Calculated properties

| compound | space group | system | method | remark | result | lab value |
|---|---|---|---|---|---|---|
| monoclinic LiLaCaS3 | No. 12 | - | AM05 | - | calculated smallest direct gap 1.931 eV | - |
| trigonal Zr3S3SeTe2 | No. 157 | - | HSE06+D3(BJ) | - | volume 24.2 Å³ per atom | - |
| orthorhombic ordered Ta0.5Nb0.5As0.5P0.5 | No. 44 | - | HISS | - | calculated band gap 0.00 eV | - |
| tetragonal Cu2CaSiTe4 | No. 121 | - | HLE16 | - | mean electronic relative permittivity 6.747; long-wavelength refractive index (mean over directions) 2.598 | - |
| wurtzite ZnO | P63mc | -1% uniaxial strain along [11-20] | HISS | - | calculated smallest direct gap 3.460 eV; energy relative to the unstrained cell 0.531 meV/atom; uniaxial stress, positive in tension -1.447 GPa | unstrained ZnO (P63mc): band gap = 3.44 eV (0 K) |
| tetragonal Ga6PAs5 | No. 115 | - | LDA | - | calculated band gap 0.48 eV | - |
| tetragonal TiTaSi | No. 139 | - | r²SCAN | - | volume 15.5 Å³ per atom | - |
| orthorhombic InCu2 | No. 63 | external pressure of 4 GPa | HISS | without LO-TO splitting | top optical phonon 212 cm⁻¹ | - |
| Sr2CaS3 | P-3m1 | - | HSE06 | - | calculated smallest direct gap 4.072 eV | - |
| rhombohedral Al4CdP4Te | No. 160 | uniaxially strained by +2% along [11-20], zero transverse strain | r²SCAN | - | mean distance to the nearest neighbour 2.430 Å; shortest distance from P to its first shell of neighbours 2.392 Å; longest distance from P to its first shell of neighbours 2.496 Å | - |
| triclinic SnTiNbTaS8 | No. 2 | - | r²SCAN+D3(BJ) | - | volume 20.8 Å³ per atom | - |
| tetragonal NiRh2V | No. 123 | - | AM05 | - | density of states within about 0.2 eV of the Fermi level 0.979 states/eV per atom; mean Fermi velocity 2.653 10⁵ m/s | - |
| triclinic ordered ScAl0.75Ga0.25O3 | No. 2 | - | TM | - | volume 9.6 Å³ per atom | - |
| orthorhombic AuCuPd2Sc2 | No. 38 | - | r²SCAN | - | calculated band gap 0.00 eV | - |
| orthorhombic PdRb2OSe | No. 44 | +3.6% shear, axes [010] and [001] | BLYP | - | calculated smallest direct gap 1.198 eV | - |
| orthorhombic Ta2ZrNbN4 | No. 25 | - | PBEsol | - | elastic Debye temperature 618.1 K | - |
| tetragonal GaYAs2 | No. 115 | - | r²SCAN | - | hole mass (harmonic mean over directions) 0.645 m_e | - |
| rock-salt ZrC | Fm-3m | -3% biaxial strain in the (110) plane | r²SCAN | - | calculated band gap 0.00 eV | - |
| monoclinic Al2Pt2Rh | No. 12 | - | MACE-MPA-0 (machine-learned potential) | - | volume 15.5 Å³ per atom | - |
| Li2YO6I | R-3 | - | HSE06 | - | calculated smallest direct gap 5.031 eV | - |
| paratellurite (tellurium(IV) oxide) | - | +2.4% axial strain in the [100] direction | r²SCAN | - | volume 15.1 Å³ per atom | unstrained TeO2 (P41212): volume = 14.66 Å³/atom (diffraction) |
| corundum-type indium sesquioxide | - | +0.75% (11-20) biaxial strain | HSE06 | - | calculated band gap 2.67 eV | unstrained In2O3 (corundum (α), R-3c): optical gap = 3.7 eV |
| cubic ZnNi4Zr | No. 216 | - | r²SCAN | - | density of states within about 0.2 eV of the Fermi level 0.594 states/eV per atom; Drude plasma energy (mean over directions) 2.909 eV; resistivity times mean free path, ρλ (mean over directions) 16.79 10⁻¹⁶ Ω m² | - |
| LaLu3N2Se2F2 | Cm | -0.5% biaxial strain in the (010) plane | r²SCAN | - | energy relative to the unstrained cell 0.423 meV/atom; mean in-plane stress, positive in tension -0.721 GPa | - |